Calculated properties

TaNbO₄F₂ in P4/mmm, #123 (periodic 1/1 multilayer) was studied in AM05, where its computed VBM–CBM gap equals 1.23 eV.

ZrSeTe in C2/m, #12 was studied in r2SCAN+D3(BJ)-ATM, where its computed VBM–CBM gap equals 0.00 eV.

ordered Sn₀.₅Ge₀.₅Se₂ in P3̄m1, #164 (periodic 1/1 multilayer) was studied in PBE+D3(BJ), where its computed VBM–CBM gap equals 0.00 eV.

Within PBE0@PBE, Cd₂SeSO₈ in Amm2, #38 (periodic 1/1 multilayer) is found to have a computed VBM–CBM gap of 4.66 eV.

Within r2SCAN, ordered Hf₀.₅Ti₀.₅N in P3̄m1, #164 is found to have a computed VBM–CBM gap of 0.00 eV.

InAlSbAs in P3m1, #156 (periodic 2/2 multilayer) was studied in PBEsol+D3(BJ), where its computed VBM–CBM gap equals 0.00 eV.

Within PBE+D3(BJ), a sheet of HfTe2 (two layers, turned 180°, Te over Hf) is found to have a computed VBM–CBM gap of 0.00 eV.

Mo2W2S4Se3Te in Pm (1 + 1 superlattice) was studied in LDA, where its computed VBM–CBM gap equals 0.74 eV.

Within TPSS, Ba₂ZrSnO₆ in P4/mmm, #123 is found to have a computed VBM–CBM gap of 3.10 eV. As measured, BaZr0.5Sn0.5O3 (alloy, Pm-3m) has a band gap of 4.2 eV (UV-vis diffuse reflectance at room temperature).

Within LDA (VWN), CaMgCd₂Cl₈ in P2/m, #10 (periodic 1/1 multilayer) is found to have a computed VBM–CBM gap of 3.52 eV.

Within r2SCAN, a 2D sheet of Cr₂S₂Se (bilayer, 180° twist, S on top of Cr) is found to have a computed VBM–CBM gap of 0.00 eV.

A 2D sheet of GeBrI (bilayer, 180° twist, I on top of Br) was studied in rev-vdW-DF2, where its computed VBM–CBM gap equals 1.85 eV.